formula & symmetry & case & theory & remark & result & measured \\
\hline
RuPSe & P21/c & - & sX-LDA & - & calculated smallest direct gap 1.194 eV & - \\
TaV5W6 & Immm & - & DFT-PBEsol & - & elastic Debye temperature 310.2 K & - \\
Pb2SeTe & R3m & (11-20) surface, 6.5 Å film & DFT-HSE06 & - & calculated band gap 1.51 eV & bulk PbSe0.5Te0.5 (alloy, Fm-3m): band gap 0.3 eV (300 K, optical gap) \\
Co11Ir3 & #187 & - & DFT-r2SCAN & - & formation energy 0.05 eV per atom & - \\
ZrS & #129 & substitutional Ir impurity at the Zr site, 1 of 16 replaced & DFT (LDA) & doubtful: it includes the strain energy of another functional's geometry & substitution energy 2.78 eV & - \\
(010) AlNi2P surface & #14 & 10.9 Å thick & DFT-HSE06 & - & calculated band gap 0.00 eV & - \\
Al3GaN3Sb & #156 & two-dimensional structure, 2-layer-thick film & r²SCAN+rVV10 & doubtful & density of states within about 0.2 eV of the Fermi level 0.189 states/eV per atom & - \\
(100) SnInZn2Ba surface & #129 & 9.3 Å thick & rVV10 & doubtful: it includes the strain energy of another functional's geometry & surface energy 0.75 J/m² & - \\